Calculated properties

Compound	Space group	Case	Theory	Result	expt.
LaScPt2Zn	I-4m2	(001) biaxial strain, ε = +1.5%	PBEsol	mean atomic volume 20.5 Å³ per atom	-
LaScO3	P21/m	-	GW (G0W0@r2SCAN)	theoretical smallest direct gap 5.415 eV	LaScO3 (Pnma): band gap 6.0 eV (onset of optical conductivity)